Relaxed structures from a DFT study of Sc on Ga's site in GaSb (F-43m)

They can include metastable forms and reference structures, such as a clean host or a free molecule. Learned potentials proposed many of the starting structures, and made any amorphous part.

A periodic cell (Ga26Sb27Sc), relaxed in r2SCAN+rVV10:
54
Lattice="9.157 0 -9.157 0 9.157 -9.157 9.157 9.157 0" pbc="T T T"
Sb 10.683 10.719 -16.796
Sb 13.707 13.714 -16.788
Sb 16.649 16.665 -16.638
Ga 12.208 9.2 -15.264
Ga 9.165 6.071 -15.207
Sb 10.684 13.715 -13.763
Sb 10.689 7.651 -13.738
Sb 7.636 10.7 -13.728
Sb 13.729 10.708 -13.742
Sb 16.785 13.722 -13.712
Sb 13.734 16.798 -13.735
Ga 9.164 3.072 -12.212
Ga 6.106 6.113 -12.205
Ga 12.217 6.124 -12.21
Ga 9.155 9.159 -12.208
Ga 15.253 9.205 -12.215
Ga 12.205 12.218 -12.204
Sb 10.836 16.666 -10.814
Sb 10.69 4.595 -10.688
Sb 7.633 7.635 -10.682
Sb 13.743 7.651 -10.682
Sb 4.589 10.7 -10.679
Sb 10.683 10.688 -10.683
Sb 16.762 10.759 -10.702
Sb 13.758 13.72 -10.683
Sb 7.642 13.751 -10.673
Ga 12.206 3.059 -9.161
Ga 9.156 6.103 -9.156
Ga 15.215 6.071 -9.154
Ga 6.106 9.158 -9.158
Ga 12.208 9.159 -9.153
Ga 9.16 12.207 -9.153
Sc 9.124 18.117 -9.187
Ga 6.099 3.072 -9.143
Ga 3.109 6.07 -9.143
Sb 7.627 4.595 -7.621
Sb 4.58 7.649 -7.621
Sb 10.681 7.634 -7.632
Sb 7.63 10.687 -7.631
Sb 13.727 10.697 -7.632
Sb 10.68 13.746 -7.633
Ga 6.07 0.037 -6.065
Ga 3.049 3.067 -6.103
Ga 9.159 3.056 -6.111
Ga 6.108 6.125 -6.092
Ga 12.209 6.109 -6.106
Ga 9.16 9.159 -6.104
Ga 6.11 12.218 -6.107
Sb 4.58 4.588 -4.577
Sb 7.634 7.652 -4.566
Sb 10.679 10.696 -4.582
Ga 3.091 0.037 -3.084
Ga 9.165 6.072 -3.096
Ga 6.115 3.072 -3.044

A periodic cell (Ga26Sb27Sc, charge -2), relaxed in r2SCAN+rVV10:
54
Lattice="9.157 0 -9.157 0 9.157 -9.157 9.157 9.157 0" pbc="T T T"
Sc 9.311 9.269 -18.156
Sb 13.761 13.792 -16.788
Sb 16.772 16.763 -16.768
Sb 10.883 10.925 -16.582
Ga 15.247 12.212 -15.276
Ga 15.263 18.295 -15.268
Sb 10.678 7.63 -13.746
Sb 7.63 10.677 -13.729
Sb 13.75 10.699 -13.719
Sb 16.789 13.731 -13.727
Sb 10.674 13.792 -13.71
Sb 13.736 16.824 -13.732
Ga 12.209 6.114 -12.215
Ga 9.153 9.137 -12.21
Ga 15.265 9.196 -12.205
Ga 6.101 12.192 -12.211
Ga 12.192 12.216 -12.227
Ga 15.242 15.245 -12.231
Ga 9.16 15.271 -12.188
Ga 12.205 18.297 -12.199
Sb 10.695 4.576 -10.689
Sb 7.632 7.61 -10.686
Sb 13.756 7.637 -10.684
Sb 4.589 10.681 -10.677
Sb 10.685 10.681 -10.688
Sb 16.775 10.714 -10.696
Sb 7.628 13.737 -10.685
Sb 13.745 13.732 -10.684
Sb 10.701 16.766 -10.693
Ga 9.159 6.087 -9.155
Ga 6.109 9.136 -9.161
Ga 12.212 9.148 -9.163
Ga 9.156 12.203 -9.158
Ga 15.248 12.204 -9.171
Ga 3.125 12.271 -9.166
Ga 12.206 15.233 -9.182
Ga 6.122 15.266 -9.153
Sb 7.62 4.577 -7.621
Sb 4.571 7.632 -7.634
Sb 10.683 7.631 -7.63
Sb 7.63 10.681 -7.628
Sb 13.738 10.68 -7.626
Sb 10.689 13.739 -7.627
Ga 6.1 6.117 -6.102
Ga 12.212 6.113 -6.098
Ga 3.085 9.156 -6.071
Ga 9.154 9.15 -6.099
Ga 12.204 12.196 -6.108
Ga 9.133 15.231 -6.111
Ga 9.141 3.113 -6.033
Sb 4.58 4.574 -4.577
Sb 7.631 7.642 -4.556
Sb 10.691 10.68 -4.57
Ga 9.145 12.205 -3.063

A periodic cell (Ga26Sb27Sc, charge -2, net moment 2 μB), relaxed in r2SCAN+rVV10:
54
Lattice="9.157 0 -9.157 0 9.157 -9.157 9.157 9.157 0" pbc="T T T"
Sb 13.758 13.79 -16.786
Sb 16.809 16.726 -16.818
Sb 10.837 10.863 -16.653
Ga 15.256 12.224 -15.278
Ga 12.229 15.288 -15.25
Ga 15.296 18.249 -15.319
Ga 9.173 12.26 -15.216
Sb 10.686 7.635 -13.765
Sb 7.63 10.673 -13.771
Sb 13.746 10.704 -13.742
Sb 10.697 13.778 -13.728
Sb 16.786 13.763 -13.748
Sb 13.739 16.858 -13.74
Ga 9.157 9.152 -12.235
Ga 15.247 9.182 -12.237
Ga 6.104 12.182 -12.233
Ga 12.207 12.218 -12.227
Ga 9.16 15.249 -12.214
Ga 15.243 15.279 -12.241
Ga 12.168 18.256 -12.18
Sb 16.719 10.78 -10.776
Sb 10.694 4.582 -10.694
Sb 7.632 7.634 -10.694
Sb 13.753 7.642 -10.691
Sb 4.567 10.683 -10.699
Sb 10.69 10.68 -10.7
Sb 7.631 13.722 -10.703
Sb 13.75 13.748 -10.701
Sb 10.678 16.716 -10.675
Ga 9.162 6.099 -9.168
Ga 6.097 9.158 -9.171
Ga 12.22 9.157 -9.165
Ga 9.162 12.203 -9.17
Ga 15.241 12.224 -9.179
Ga 3.12 12.268 -9.154
Ga 12.219 15.232 -9.182
Ga 6.119 15.25 -9.173
Sc 9.221 0.128 -9.119
Sb 7.635 4.582 -7.635
Sb 4.574 7.634 -7.642
Sb 10.687 7.637 -7.634
Sb 7.63 10.687 -7.635
Sb 13.757 10.683 -7.635
Sb 10.701 13.725 -7.636
Ga 6.109 6.111 -6.114
Ga 3.085 9.175 -6.09
Ga 9.161 9.162 -6.102
Ga 12.219 12.185 -6.109
Ga 9.153 15.238 -6.129
Sb 4.582 4.584 -4.583
Sb 7.637 7.639 -4.574
Sb 10.693 10.687 -4.566
Ga 3.053 6.117 -3.063
Ga 9.144 12.237 -3.094

A periodic cell (Ga26Sb27Sc, charge -4), relaxed in r2SCAN+rVV10:
54
Lattice="9.157 0 -9.157 0 9.157 -9.157 9.157 9.157 0" pbc="T T T"
Sc 9.436 9.656 -18.047
Sb 17.153 16.716 -17.123
Sb 13.833 13.905 -16.755
Sb 11.083 11.135 -16.392
Ga 15.46 17.95 -15.536
Ga 15.234 12.221 -15.272
Ga 12.312 15.396 -15.155
Ga 9.165 12.367 -15.107
Sb 7.609 10.592 -13.905
Sb 10.663 7.582 -13.772
Sb 16.727 13.82 -13.758
Sb 13.746 10.674 -13.721
Sb 13.745 17.127 -13.725
Sb 10.722 13.907 -13.628
Ga 9.141 9.169 -12.264
Ga 6.017 11.959 -12.295
Ga 18.256 12.277 -12.257
Ga 15.158 15.386 -12.312
Ga 15.29 9.222 -12.18
Ga 12.202 12.224 -12.227
Ga 9.085 15.24 -12.097
Ga 11.908 17.947 -12.034
Sb 7.528 13.556 -10.778
Sb 10.685 4.607 -10.678
Sb 13.776 7.628 -10.687
Sb 7.615 7.65 -10.7
Sb 4.397 10.576 -10.723
Sb 10.688 10.664 -10.702
Sb 16.786 10.768 -10.693
Sb 13.723 13.819 -10.733
Sb 10.327 16.713 -10.337
Ga 6.039 9.165 -9.18
Ga 9.135 12.178 -9.171
Ga 15.219 12.265 -9.211
Ga 3.211 12.359 -9.163
Ga 6.227 15.249 -9.21
Ga 12.108 15.184 -9.174
Ga 9.172 6.154 -9.14
Ga 12.256 9.179 -9.147
Sb 4.53 7.58 -7.658
Sb 7.636 4.604 -7.628
Sb 10.712 7.674 -7.595
Sb 13.869 10.637 -7.618
Sb 7.599 10.659 -7.628
Sb 10.737 13.584 -7.58
Ga 9.155 15.18 -6.192
Ga 6.082 6.092 -6.106
Ga 3.072 9.1 -6.085
Ga 9.154 9.179 -6.058
Ga 12.252 12.025 -6.065
Sb 4.576 4.52 -4.581
Sb 7.614 7.624 -4.544
Sb 10.683 10.648 -4.455
Ga 3.062 6.093 -3.067

A periodic cell (Ga26Sb27Sc, charge -3, net moment 1 μB), relaxed in r2SCAN+rVV10:
54
Lattice="9.157 0 -9.157 0 9.157 -9.157 9.157 9.157 0" pbc="T T T"
Sc 9.402 9.566 -18.083
Sb 17.116 16.676 -17.068
Sb 13.806 13.885 -16.757
Sb 11.035 11.088 -16.437
Ga 15.444 17.995 -15.519
Ga 15.235 12.219 -15.277
Ga 12.31 15.394 -15.157
Sb 7.6 10.605 -13.885
Sb 10.669 7.595 -13.759
Sb 16.731 13.801 -13.753
Sb 13.749 10.675 -13.719
Sb 10.716 13.884 -13.659
Sb 13.757 17.098 -13.713
Ga 9.134 9.17 -12.26
Ga 6.016 12.005 -12.293
Ga 15.171 15.367 -12.3
Ga 15.292 9.22 -12.178
Ga 12.196 12.22 -12.23
Ga 18.269 12.284 -12.25
Ga 9.101 15.229 -12.12
Ga 11.923 17.991 -12.053
Sb 7.537 13.582 -10.77
Sb 10.685 4.611 -10.676
Sb 7.612 7.645 -10.703
Sb 13.783 7.638 -10.672
Sb 4.415 10.591 -10.731
Sb 10.684 10.664 -10.706
Sb 16.778 10.786 -10.698
Sb 13.73 13.793 -10.734
Sb 10.387 16.669 -10.373
Ga 6.043 9.167 -9.188
Ga 9.133 12.18 -9.177
Ga 15.225 12.269 -9.192
Ga 6.206 15.237 -9.194
Ga 12.151 15.175 -9.159
Ga 9.17 6.158 -9.143
Ga 12.247 9.183 -9.146
Sb 4.544 7.59 -7.653
Sb 7.637 4.609 -7.629
Sb 10.708 7.669 -7.599
Sb 13.849 10.647 -7.619
Sb 7.596 10.662 -7.636
Sb 10.727 13.597 -7.592
Ga 9.174 15.175 -6.155
Ga 6.099 6.112 -6.094
Ga 3.082 9.112 -6.076
Ga 9.153 9.184 -6.069
Ga 12.249 12.061 -6.065
Ga 9.158 3.192 -5.967
Sb 4.57 4.547 -4.583
Sb 7.628 7.636 -4.538
Sb 10.677 10.659 -4.474
Ga 3.071 6.116 -3.047
Ga 3.194 3.187 -0.007

A periodic cell (Ga26Sb27Sc, charge -1, net moment 1 μB), relaxed in r2SCAN+rVV10:
54
Lattice="9.157 0 -9.157 0 9.157 -9.157 9.157 9.157 0" pbc="T T T"
Ga 12.222 12.216 -18.304
Ga 15.234 15.229 -18.291
Sb 13.704 13.737 -16.785
Sb 10.72 10.767 -16.731
Sb 16.721 16.677 -16.707
Ga 15.262 12.229 -15.264
Ga 15.257 18.296 -15.26
Ga 12.224 9.202 -15.249
Ga 12.22 15.278 -15.245
Sb 10.677 13.742 -13.752
Sb 10.688 7.644 -13.744
Sb 7.625 10.687 -13.743
Sb 13.742 10.706 -13.728
Sb 16.797 13.736 -13.717
Sb 13.737 16.832 -13.728
Ga 9.17 3.079 -12.219
Ga 12.22 6.131 -12.205
Ga 3.064 9.146 -12.198
Ga 9.154 9.158 -12.216
Ga 15.262 9.205 -12.2
Ga 6.12 12.217 -12.202
Ga 12.207 12.228 -12.207
Ga 9.171 15.237 -12.228
Ga 15.254 15.27 -12.219
Sb 10.7 4.594 -10.679
Sb 7.631 7.634 -10.686
Sb 13.752 7.646 -10.671
Sb 4.586 10.7 -10.684
Sb 10.684 10.687 -10.684
Sb 16.762 10.78 -10.722
Sb 13.763 13.73 -10.677
Sb 7.638 13.755 -10.675
Sb 10.767 16.68 -10.743
Ga 6.095 3.064 -9.15
Ga 3.092 6.07 -9.159
Ga 9.158 6.107 -9.154
Ga 6.103 9.159 -9.159
Ga 9.159 12.21 -9.156
Ga 12.215 9.162 -9.149
Sc 9.159 18.227 -9.15
Sb 7.623 4.592 -7.62
Sb 4.575 7.643 -7.625
Sb 10.685 7.636 -7.625
Sb 7.632 10.688 -7.627
Sb 13.737 10.692 -7.618
Sb 10.684 13.745 -7.63
Ga 3.053 3.063 -6.1
Ga 9.156 3.071 -6.085
Ga 0.002 6.074 -6.073
Ga 6.112 6.132 -6.088
Ga 9.167 9.166 -6.092
Sb 4.586 4.589 -4.57
Sb 7.64 7.652 -4.555
Sb 10.698 10.692 -4.563

A periodic cell (Ga26Sb27Sc), relaxed in r2SCAN+rVV10 with forces of up to 0.27 eV/Å left:
54
Lattice="9.157 0 -9.157 0 9.157 -9.157 9.157 9.157 0" pbc="T T T"
Sb 10.626 10.667 -16.846
Sb 13.678 13.69 -16.814
Sb 16.642 16.643 -16.629
Ga 12.169 9.168 -15.302
Ga 6.072 9.169 -15.211
Sb 13.683 10.692 -13.787
Sb 10.657 13.694 -13.788
Sb 10.68 7.635 -13.737
Sb 7.632 10.691 -13.73
Sb 16.777 13.714 -13.734
Sb 13.722 16.777 -13.747
Ga 15.216 9.21 -12.252
Ga 12.219 6.124 -12.2
Ga 3.101 9.167 -12.24
Ga 9.155 9.151 -12.207
Ga 6.12 12.222 -12.196
Ga 12.192 12.21 -12.226
Ga 15.26 15.255 -12.209
Sb 16.706 10.805 -10.764
Sb 10.844 16.646 -10.816
Sb 10.681 4.598 -10.693
Sb 7.625 7.634 -10.687
Sb 13.739 7.659 -10.683
Sb 4.585 10.691 -10.685
Sb 10.681 10.686 -10.685
Sb 7.643 13.748 -10.67
Sb 13.737 13.713 -10.693
Ga 9.155 6.108 -9.158
Ga 15.2 6.058 -9.153
Ga 6.106 9.152 -9.159
Ga 6.085 3.085 -9.146
Ga 3.108 6.052 -9.141
Ga 12.212 9.166 -9.146
Ga 9.164 12.202 -9.149
Sb 7.622 4.6 -7.63
Sb 4.579 7.635 -7.632
Sb 10.681 7.638 -7.632
Sb 7.628 10.686 -7.631
Sb 13.741 10.692 -7.622
Sb 10.687 13.734 -7.625
Ga 9.141 3.023 -6.143
Ga 3.07 3.062 -6.087
Ga 0.01 6.056 -6.051
Ga 6.115 6.126 -6.091
Ga 12.196 6.083 -6.118
Ga 9.167 9.165 -6.101
Ga 6.087 12.21 -6.121
Sb 4.593 4.602 -4.563
Sb 7.631 7.661 -4.57
Sb 10.692 10.69 -4.574
Ga 0.009 3.083 -3.075
Ga 9.164 6.063 -3.107
Sc 9.023 8.93 -0.126
Ga 3.012 3.019 -0.02

A periodic cell (Ga26Sb27Sc, charge -1, net moment 1 μB), relaxed in r2SCAN+rVV10:
54
Lattice="9.157 0 -9.157 0 9.157 -9.157 9.157 9.157 0" pbc="T T T"
Ga 12.077 12.098 -18.259
Ga 15.174 15.237 -18.093
Sb 10.377 10.45 -17.073
Sb 16.85 16.878 -16.781
Sb 13.659 13.61 -16.746
Ga 12.093 9.299 -15.363
Ga 9.188 12.097 -15.375
Ga 9.131 6.143 -15.223
Ga 6.106 9.139 -15.232
Ga 15.286 12.198 -15.195
Ga 12.23 15.233 -15.227
Sb 10.715 13.602 -13.803
Sb 10.701 7.691 -13.738
Sb 13.735 10.638 -13.728
Sb 7.633 10.715 -13.718
Sb 16.814 13.733 -13.683
Sb 13.744 16.78 -13.704
Ga 9.378 15.219 -12.274
Ga 6.128 6.108 -12.172
Ga 12.226 6.181 -12.181
Ga 3.068 9.137 -12.173
Ga 9.165 9.18 -12.192
Ga 12.267 12.195 -12.176
Ga 6.122 12.259 -12.168
Ga 9.166 3.058 -12.124
Ga 15.367 9.4 -12.075
Sb 10.727 4.623 -10.657
Sb 4.581 10.716 -10.652
Sb 7.649 7.653 -10.649
Sb 13.75 7.68 -10.603
Sb 10.702 10.697 -10.648
Sb 13.771 13.733 -10.642
Sb 7.67 13.801 -10.63
Sb 10.668 16.87 -10.597
Sb 17.104 10.693 -10.348
Ga 3.074 6.137 -9.16
Ga 6.167 3.054 -9.13
Ga 9.173 6.111 -9.123
Ga 6.112 9.178 -9.128
Ga 12.229 9.194 -9.075
Ga 9.201 12.237 -9.098
Sb 7.634 4.622 -7.568
Sb 10.708 7.633 -7.585
Sb 4.562 7.688 -7.593
Sb 7.66 10.693 -7.593
Sb 13.763 10.733 -7.577
Sb 10.703 13.798 -7.588
Ga 3.069 3.103 -6.06
Ga 6.116 6.18 -6.06
Ga 9.223 9.188 -6.054
Sb 4.598 4.643 -4.535
Sb 7.704 7.665 -4.528
Sb 10.72 10.728 -4.519
Sc 7.782 7.758 -1.355

A periodic cell (Ga26Sb27Sc, charge -2), relaxed in r2SCAN+rVV10 with forces of up to 0.23 eV/Å left:
54
Lattice="9.157 0 -9.157 0 9.157 -9.157 9.157 9.157 0" pbc="T T T"
Ga 12.082 12.098 -18.284
Ga 15.129 15.257 -18.119
Sb 10.381 10.465 -17.067
Sb 13.666 13.6 -16.75
Sb 16.847 16.856 -16.807
Ga 9.163 12.101 -15.373
Ga 12.12 9.323 -15.334
Ga 15.265 18.293 -15.252
Ga 9.139 6.153 -15.221
Ga 15.289 12.194 -15.192
Ga 12.235 15.213 -15.227
Sb 10.724 13.583 -13.803
Sb 10.713 7.69 -13.723
Sb 13.776 10.65 -13.68
Sb 7.621 10.712 -13.708
Sb 16.813 13.743 -13.692
Sb 13.741 16.78 -13.714
Ga 9.376 15.22 -12.313
Ga 6.122 6.111 -12.177
Ga 12.218 6.167 -12.162
Ga 3.054 9.131 -12.177
Ga 9.167 9.177 -12.19
Ga 12.268 12.188 -12.164
Ga 6.137 12.281 -12.153
Ga 9.15 3.031 -12.144
Ga 15.4 9.406 -12.026
Sb 10.703 4.604 -10.675
Sb 4.592 10.71 -10.666
Sb 7.651 7.647 -10.647
Sb 13.694 7.685 -10.585
Sb 10.694 10.694 -10.635
Sb 13.761 13.745 -10.643
Sb 7.684 13.838 -10.628
Sb 10.638 16.852 -10.608
Sb 17.23 10.734 -10.235
Ga 6.15 3.019 -9.16
Ga 3.075 6.156 -9.161
Ga 9.163 6.085 -9.123
Ga 6.112 9.175 -9.127
Ga 12.204 9.179 -9.053
Ga 9.193 12.251 -9.101
Sb 7.609 4.599 -7.591
Sb 10.699 7.607 -7.58
Sb 4.576 7.692 -7.578
Sb 7.664 10.691 -7.595
Sb 13.74 10.737 -7.577
Sb 10.708 13.802 -7.588
Ga 6.134 6.174 -6.064
Ga 9.229 9.176 -6.067
Ga 3.081 3.118 -6.049
Sb 7.737 7.653 -4.562
Sb 4.608 4.657 -4.524
Sb 10.721 10.73 -4.542
Sc 7.727 7.809 -1.412

A periodic cell (Ga26Sb27Sc, charge -2, net moment 2 μB), relaxed in r2SCAN+rVV10 with forces of up to 0.18 eV/Å left:
54
Lattice="9.157 0 -9.157 0 9.157 -9.157 9.157 9.157 0" pbc="T T T"
Ga 12.088 12.108 -18.253
Ga 15.265 15.283 -18.102
Sb 10.364 10.435 -17.085
Sb 13.697 13.668 -16.782
Sb 16.928 17.013 -16.747
Ga 12.088 9.275 -15.362
Ga 9.18 12.083 -15.365
Ga 9.104 6.147 -15.242
Ga 6.095 9.142 -15.202
Ga 15.278 12.223 -15.216
Ga 12.241 15.236 -15.246
Sb 13.731 10.653 -13.75
Sb 10.717 13.618 -13.817
Sb 10.699 7.668 -13.731
Sb 7.624 10.711 -13.699
Sb 16.809 13.734 -13.683
Sb 13.734 16.764 -13.689
Ga 9.352 15.2 -12.255
Ga 6.127 6.098 -12.162
Ga 12.24 6.19 -12.163
Ga 3.063 9.141 -12.164
Ga 9.169 9.172 -12.191
Ga 12.258 12.197 -12.19
Ga 6.13 12.265 -12.167
Ga 9.15 3.047 -12.12
Ga 15.347 9.391 -12.105
Sb 10.723 4.62 -10.66
Sb 4.591 10.723 -10.655
Sb 10.704 10.695 -10.65
Sb 7.723 13.743 -10.656
Sb 7.648 7.649 -10.644
Sb 13.741 7.723 -10.604
Sb 13.767 13.719 -10.642
Sb 10.659 16.864 -10.599
Sb 17.084 10.666 -10.352
Ga 3.067 6.126 -9.166
Ga 6.16 3.037 -9.125
Ga 9.172 6.102 -9.121
Ga 6.111 9.182 -9.124
Ga 12.213 9.195 -9.076
Ga 9.215 12.223 -9.097
Sb 7.633 4.612 -7.573
Sb 10.699 7.633 -7.582
Sb 4.571 7.671 -7.596
Sb 7.662 10.697 -7.59
Sb 13.749 10.724 -7.564
Sb 10.701 13.789 -7.582
Ga 3.071 3.107 -6.054
Ga 6.126 6.169 -6.054
Ga 9.213 9.186 -6.049
Sb 4.602 4.642 -4.527
Sb 7.699 7.668 -4.532
Sb 10.718 10.729 -4.522
Sc 7.716 7.729 -1.344

A periodic cell (Ga26Sb27Sc, charge -3, net moment 1 μB), relaxed in r2SCAN+rVV10 with forces of up to 0.13 eV/Å left:
54
Lattice="9.157 0 -9.157 0 9.157 -9.157 9.157 9.157 0" pbc="T T T"
Ga 12.086 12.108 -18.242
Ga 15.23 15.371 -18.104
Sb 10.359 10.423 -17.072
Sb 13.713 13.691 -16.804
Sb 16.998 17.09 -16.753
Ga 9.153 12.066 -15.379
Ga 9.1 6.168 -15.25
Ga 12.107 9.294 -15.336
Ga 12.26 15.223 -15.257
Ga 15.272 12.233 -15.222
Ga 15.245 18.292 -15.227
Sb 10.771 13.55 -13.867
Sb 10.706 7.662 -13.727
Sb 13.786 10.641 -13.714
Sb 7.609 10.701 -13.698
Sb 16.813 13.741 -13.692
Sb 13.723 16.776 -13.689
Ga 9.415 15.133 -12.336
Ga 6.112 6.091 -12.171
Ga 3.041 9.141 -12.15
Ga 9.168 9.164 -12.197
Ga 12.279 12.167 -12.187
Ga 9.139 3.033 -12.129
Ga 12.224 6.178 -12.146
Ga 6.155 12.286 -12.149
Ga 15.359 9.386 -12.019
Sb 10.711 4.602 -10.665
Sb 4.593 10.738 -10.656
Sb 7.759 13.822 -10.695
Sb 7.643 7.641 -10.647
Sb 13.65 7.761 -10.598
Sb 10.693 10.694 -10.646
Sb 13.756 13.719 -10.633
Sb 10.606 16.815 -10.641
Sb 17.214 10.681 -10.268
Ga 3.055 6.144 -9.169
Ga 15.311 12.14 -9.162
Ga 9.157 6.075 -9.123
Ga 6.11 9.186 -9.125
Ga 9.2 12.253 -9.127
Ga 12.166 9.19 -9.038
Sb 7.602 4.584 -7.589
Sb 10.67 7.608 -7.562
Sb 4.577 7.677 -7.587
Sb 7.666 10.712 -7.596
Sb 13.726 10.73 -7.562
Sb 10.696 13.795 -7.582
Ga 3.074 3.122 -6.043
Ga 6.141 6.173 -6.05
Ga 9.192 9.169 -6.042
Sb 4.608 4.655 -4.512
Sb 7.75 7.617 -4.507
Sb 10.709 10.731 -4.535
Sc 7.673 7.757 -1.353

A periodic cell (Ga26Sb27Sc), relaxed in r2SCAN+rVV10 with forces of up to 0.17 eV/Å left:
54
Lattice="9.157 0 -9.157 0 9.157 -9.157 9.157 9.157 0" pbc="T T T"
Ga 12.088 12.104 -18.253
Ga 15.201 15.214 -18.094
Sb 10.399 10.467 -17.052
Sb 13.649 13.632 -16.744
Sb 16.84 16.857 -16.745
Ga 12.082 9.259 -15.377
Ga 9.198 12.107 -15.363
Ga 9.143 6.111 -15.206
Ga 6.11 9.16 -15.206
Ga 15.283 12.218 -15.21
Ga 12.224 15.265 -15.233
Sb 13.672 10.682 -13.782
Sb 10.706 13.639 -13.806
Sb 10.699 7.681 -13.733
Sb 7.652 10.718 -13.711
Sb 16.805 13.724 -13.669
Sb 13.749 16.779 -13.697
Ga 6.13 6.109 -12.162
Ga 12.237 6.169 -12.189
Ga 3.085 9.164 -12.179
Ga 9.171 9.175 -12.187
Ga 15.3 9.442 -12.153
Ga 12.243 12.223 -12.176
Ga 9.366 15.221 -12.243
Ga 9.18 3.06 -12.124
Sb 10.704 10.7 -10.655
Sb 10.734 4.625 -10.645
Sb 7.652 7.655 -10.65
Sb 13.799 7.676 -10.629
Sb 4.586 10.718 -10.639
Sb 13.776 13.727 -10.644
Sb 7.661 13.772 -10.635
Sb 10.707 16.866 -10.598
Sb 17.02 10.662 -10.425
Ga 6.164 3.061 -9.113
Ga 3.085 6.113 -9.141
Ga 9.175 6.119 -9.126
Ga 6.117 9.174 -9.129
Ga 12.242 9.2 -9.092
Ga 9.205 12.225 -9.093
Sb 7.652 4.626 -7.566
Sb 10.703 7.647 -7.597
Sb 4.571 7.682 -7.597
Sb 7.649 10.696 -7.592
Sb 13.771 10.72 -7.575
Sb 10.705 13.779 -7.584
Ga 3.072 3.084 -6.066
Ga 6.114 6.168 -6.057
Ga 9.209 9.196 -6.05
Sb 4.596 4.627 -4.545
Sb 7.67 7.674 -4.493
Sb 10.719 10.722 -4.52
Ga 6.11 3.083 -3.028
Sc 7.838 7.752 -1.296

A periodic cell (Ga63Sb64Sc, charge -1, net moment 1 μB), relaxed in r2SCAN+rVV10:
128
Lattice="-12.2093 0 12.2093 0 12.2093 12.2093 -12.2093 12.2093 0" pbc="T T T"
Ga -9.16 6.125 3.05
Ga -6.098 3.062 3.06
Sb -10.685 10.708 4.54
Sb -13.739 13.737 4.548
Sb -4.575 4.598 4.587
Sb -7.632 7.656 4.579
Ga -3.053 3.039 6.094
Ga -9.15 3.062 6.113
Ga -0.016 6.034 6.05
Ga -6.107 6.123 6.103
Ga -9.183 9.178 6.09
Ga -12.221 12.203 6.078
Ga -6.114 12.19 6.093
Sb -7.623 4.597 7.636
Sb -10.687 7.635 7.629
Sb -4.573 7.644 7.637
Sb -13.737 10.685 7.627
Sb -7.635 10.678 7.635
Sb -16.795 13.728 7.623
Sb -10.688 13.725 7.621
Sb -13.744 16.782 7.637
Ga -12.221 3.033 9.202
Ga -15.256 6.095 9.163
Ga -9.16 6.114 9.165
Ga -3.042 6.129 9.166
Ga -12.215 9.156 9.155
Ga -6.09 9.167 9.167
Ga -15.265 12.204 9.153
Ga -9.158 12.21 9.16
Ga -18.324 15.249 9.157
Ga -12.205 15.252 9.152
Ga -6.091 15.253 9.171
Ga -9.126 18.279 9.167
Sb -10.662 4.574 10.688
Sb -13.731 7.629 10.687
Sb -7.623 7.637 10.686
Sb -16.79 10.685 10.682
Sb -10.682 10.681 10.685
Sb -4.589 10.7 10.722
Sb -19.866 13.736 10.682
Sb -13.734 13.733 10.683
Sb -7.629 13.732 10.693
Sb -16.78 16.782 10.675
Sb -10.688 16.784 10.688
Sb -13.717 19.888 10.698
Sc -1.409 10.797 10.801
Ga -15.219 3.03 12.194
Ga -6.158 6.034 12.192
Ga -12.212 6.081 12.206
Ga -15.262 9.155 12.205
Ga -9.158 9.15 12.216
Ga -18.335 12.204 12.2
Ga -12.207 12.206 12.211
Ga -15.263 15.253 12.213
Ga -9.152 15.265 12.22
Ga -12.19 18.332 12.227
Ga -6.099 12.232 12.255
Ga -21.476 15.152 12.266
Ga -15.357 21.329 12.393
Sb -23.157 13.515 13.467
Sb -16.788 7.634 13.733
Sb -10.684 7.617 13.734
Sb -19.873 10.706 13.735
Sb -13.732 10.681 13.737
Sb -7.632 10.681 13.742
Sb -16.791 13.726 13.732
Sb -10.679 13.733 13.739
Sb -19.886 16.721 13.715
Sb -13.728 16.784 13.731
Sb -7.628 16.799 13.742
Sb -10.68 19.872 13.738
Sb -13.665 22.976 13.681
Sb -13.732 4.573 13.753
Sb -4.558 13.753 13.754
Sb -16.864 19.738 13.777
Ga -21.48 12.314 15.145
Ga -24.363 15.152 15.148
Ga -18.326 9.177 15.239
Ga -21.378 18.267 15.249
Ga -12.25 21.39 15.244
Ga -15.259 24.373 15.247
Ga -15.253 6.112 15.26
Ga -12.201 9.15 15.261
Ga -15.254 12.21 15.264
Ga -9.149 12.207 15.27
Ga -18.331 15.24 15.265
Ga -12.197 15.264 15.268
Ga -15.249 18.282 15.289
Ga -18.332 21.351 15.277
Sb -22.915 16.721 16.74
Sb -13.732 7.638 16.797
Sb -16.778 10.676 16.786
Sb -10.676 10.682 16.787
Sb -19.864 13.697 16.761
Sb -13.722 13.731 16.793
Sb -7.626 13.743 16.794
Sb -16.79 16.758 16.795
Sb -10.676 16.799 16.792
Sb -19.851 19.804 16.776
Sb -13.736 19.841 16.791
Sb -16.793 22.879 16.789
Ga -15.247 9.168 18.334
Ga -12.162 12.229 18.325
Ga -21.362 15.239 18.293
Ga -15.246 15.255 18.326
Ga -18.311 18.295 18.315
Ga -12.216 18.308 18.323
Ga -21.348 21.353 18.295
Ga -15.267 21.354 18.32
Ga -18.32 24.403 18.31
Sb -13.688 10.695 19.84
Sb -16.79 13.722 19.836
Sb -19.831 16.755 19.834
Sb -22.845 19.735 19.761
Sb -16.786 19.824 19.842
Sb -19.841 22.881 19.839
Sb -10.664 13.752 19.864
Sb -13.724 16.772 19.862
Ga -24.226 21.319 21.274
Ga -15.193 12.407 21.44
Ga -18.308 21.355 21.361
Ga -21.381 24.374 21.377
Sb -16.768 16.772 22.904
Sb -19.837 19.84 22.891
Sb -22.95 22.972 22.965
Sb -13.467 13.714 23.159
Ga -18.305 18.308 24.412
Ga -21.382 21.39 24.379
